Computed values

copper (Cu) was studied in DFT (PBE), where its average volume per atom equals 12 A^3/atom. In experiments on Cu (Fm-3m), the volume is 11.49 Å³/atom (180 K, diffraction).